Crystal; Space group; System; Theory; Remark; Highest-frequency Γ mode without LO–TO splitting [1/cm]; expt.
ordered Sc0.6In0.4N; C2/m, no. 12; -; PET-OMat-S+D3(BJ) (machine-learned potential); without LO-TO splitting; 578; -
ScBiFe2O6; P4/mmm, no. 123; -; PET-OMat-S (machine-learned potential); without LO-TO splitting; 733; -
SiGe; P3m1; +1.6% biaxial strain in the (0001) plane, other dimensions held; PBEsol; without LO-TO splitting; 461; Si0.5Ge0.5 (diamond-type random alloy, Fd-3m): highest zone-centre phonon = 490 cm⁻¹ (film, 300 K, Raman scattering)
matlockite-type SrFCl; P4/nmm, no. 129; -; SevenNet-l3i5 (machine-learned potential); without LO-TO splitting; 302; -
tausonite (strontium titanate); -; -; r2SCAN+D3(BJ); without LO-TO splitting; 543; highest zone-centre phonon = 544 cm⁻¹ (cubic perovskite, single crystal, 300 K, infrared ellipsometry)
ordered Mg2Sn0.5Si0.5O4; F-43m, no. 216; -; MACE-MPA-0 (machine-learned potential); without LO-TO splitting; 755; -
CdAl3; P-6m2; -; LDA; without LO-TO splitting; 305; -
NbSnO4; Cmmm, no. 65; -; SevenNet-0 (machine-learned potential); without LO-TO splitting; 653; -
MgCdZnSe3; P3m1, no. 156; -; MACE-MPA-0 (machine-learned potential); without LO-TO splitting; 256; -
Sn2SbAuSe5; P3m1, no. 156; -; PET-OMAD-S (machine-learned potential); without LO-TO splitting; 187; -
MnAl3; Pm-3m, no. 221; -; PET-OMat-S (machine-learned potential); without LO-TO splitting; 357; -
Ca3GeSe4; Pm-3m, no. 221; -; PET-MAD-S 1.6 (machine-learned potential); without LO-TO splitting; 200; -
γ-molybdenum monocarbide; -; +0.75% shear strain between [1-100] and [11-20]; PBE; without LO-TO splitting; 592; -
Rb2CaH2Cl2; P4/mmm, no. 123; -; SevenNet-l3i5+D3(BJ) (machine-learned potential); without LO-TO splitting; 979; -
nickel selenide (NiSe); -; nanosheet; SevenNet-l3i5 (machine-learned potential); without LO-TO splitting; 268; -
In3Ga2N5; C2/m; -; PET-MAD-S 1.6 (machine-learned potential); without LO-TO splitting; 598; -